Task: estimate the r2SCAN+D4 result for La2SiCl2 in R-3m.
Answer: exfoliation energy without the dispersion term 2.0 meV/Å²

Q: What does DFT-HSE06 give for Cs5GeP3 in P-62m?
A: The computed band gap is 0.68 eV.

Q: What does DFT-r2SCAN give for MgAlGe in Pnma?
A: The density is 3.73 g/cm³, the cohesive energy is 3.14 eV/atom and the states at Fermi level is 0.237 per eV per atom.

Q: What does DFT-r2SCAN give for Pt3PbP in P4mm?
A: The net magnetic moment is 0.00 μB/atom.

Task: estimate the r2SCAN+rVV10 result for BaCdSnAs2 in Cmc21.
Answer: lowest optical vibration at Γ 29 cm⁻¹ and highest vibration at Γ, with the longitudinal shift 203 cm⁻¹

Task: estimate the DFT-r2SCAN result for Pb2B2O5 in C2/c.
Answer: electronic permittivity 4.12, lowest optical vibration at Γ -123 cm⁻¹ and highest vibration at Γ, with the longitudinal shift 1506 cm⁻¹

In the lab, SbSeBr (Pnma) shows a density of 5.57 g/cm³ (298 K, X-ray).
Q: What does r2SCAN+rVV10 give for SbSeBr in P3m1?
A: The density is 5.21 g/cm³, the energy above competing phases is 44 meV/atom and the cohesive energy is 2.78 eV/atom.

Q: What does a learned potential, which relaxed it where DFT didn't give for In2N in P3m1?
A: The volume, as a learned potential alone relaxes it is 19.29 Å³ per atom, the formation energy, as a learned potential alone relaxes it is 0.047 eV per atom and the energy above rivals, as a learned potential alone relaxes it is 71 meV per atom.

Task: estimate the r2SCAN+rVV10 result for Mg2Ga2Se5 in P-3m1.
Answer: formation energy -1.04 eV/atom

Task: estimate the DFT-HSE06 result for Zr2N2S in P-3m1.
Answer: net magnetic moment 0.00 μB/atom

As measured, AgGaS2 (I-42d) has an electronic permittivity of 5.7 (optical reflectivity).
Q: What does DFT-r2SCAN give for chalcopyrite AgGaS2 in I-42d?
A: The electronic permittivity is 6.27.

Q: What does a symmetry test for piezoelectricity give for KHoTi2O6 in Pbcm?
A: The largest harvesting figure e31,f²/ε is 0.0 GPa, the hydrostatic piezoelectric coefficient is 0.0 pC/N, the largest piezoelectric shear coefficient is 0.0 pC/N and the largest coupling of a shear thickness vibration is 0.0 %.